elemental silver in No. 225 / DFT-PBEsol / frequency of the highest optical mode at Γ in the computed cell: 176.5 cm-1 / density of electronic states g(E) within roughly 0.4 eV on either side of the Fermi level: 0.278 states/eV per atom
fluorite-type lutetium dihydride in No. 225 / DFT-PBEsol / volume per atom: 10 Å^3/atom; vs experiment: volume 10.62 Å³/atom (diffraction)
BaSrTe2 in No. 123 / PET-OMAD-S (machine-learned potential) / bulk elastic modulus: 32 GPa
2H-tin(IV) sulfide in No. 164 / MACE-MPA-0+D3(BJ) (machine-learned potential) / volume per atom: 22 Å^3/atom
RuO2 in P42/mnm / PET-OMAD-S (machine-learned potential) (remark: without LO-TO splitting) / top zone-centre optical mode: 711 cm-1; vs experiment: highest zone-centre phonon 715 cm⁻¹ (rutile, B2g, highest of Raman-active modes only, Raman scattering)
rhombohedral aluminium carbide, at 20 GPa / DFT-PBEsol / unit-cell parameter a: 3.232 Å / lattice constant c: 24.13 Å / theoretical density: 3.285 g/cc / average nearest-neighbor distance: 1.904 Å / shortest Al–neighbor distance in the first coordination shell: 1.861 Å / longest Al bond length in the first coordination shell: 2.097 Å; vs experiment: Al4C3 (D7_1, R-3m) at ambient pressure: a = 3.329, c = 24.933 Å; Al4C3 (hexagonal, R-3m) at ambient pressure: density 2.95 g/cm³ (298 K)
gamma-CuI in F-43m / DFT-PBEsol / bulk elastic modulus: 49 GPa; vs experiment: bulk modulus 36.6 GPa (powder, high-pressure neutron diffraction)
B3 beryllium sulphide, +2.4% uniaxial strain along [111], other dimensions held / DFT (r2SCAN) / directionally averaged hole effective mass (harmonic mean): 0.479 mₑ / strain energy: 5.238 meV/atom / uniaxial stress σ (positive in tension): 4.792 GPa
Ba4SO3 in No. 221 / DFT-PBE (remark: doubtful: it includes the strain energy of another functional's geometry) / excess enthalpy over a mechanical mixture of Fm-3m BaS and Fm-3m BaO: 171.9 meV/atom
VRuSi in F-43m / DFT-PBEsol / E_form: -0.3 eV/atom
γ-TiAl in P4/mmm, +3% biaxial strain in the (001) plane, other dimensions held / PET-OMAD-S (machine-learned potential) (remark: without LO-TO splitting) / top zone-centre optical mode: 278 cm-1
YC6 in No. 221 / PET-OMat-S (machine-learned potential) / E_form: 1.9 eV/atom
ZnGeN2 in R-3m / PET-OMAD-S (machine-learned potential) / C44: 52.98 GPa / Poisson's ratio (Hill): 0.292 / speed of sound (longitudinal, polycrystalline): 6.922 km/s / transverse wave speed cT in a polycrystalline solid: 3.751 km/s / θD^el: 589.1 K
GaScN2 in No. 166 / PET-MAD-S 1.6 (machine-learned potential) / C44: 114.7 GPa / Poisson's ratio (Hill): 0.258 / speed of sound (longitudinal, polycrystalline): 8.393 km/s / transverse wave speed cT in a polycrystalline solid: 4.791 km/s / θD^el: 728.5 K
potassium fluoride in No. 225, +2% biaxial strain in the (001) plane / PBEsol+D3 / calculated direct band gap: 6.063 eV; vs experiment: unstrained KF (Fm-3m): optical gap 9.8 eV (lowest absorption peak)
rock-salt zirconium monocarbide in No. 225, +2.25% biaxial strain in the (001) plane / PBEsol+SOC / density of electronic states g(E) within roughly 0.2 eV on either side of the Fermi level: 0.151 states/eV per atom / mean Fermi velocity ⟨vF⟩: 5.354 10⁵ m/s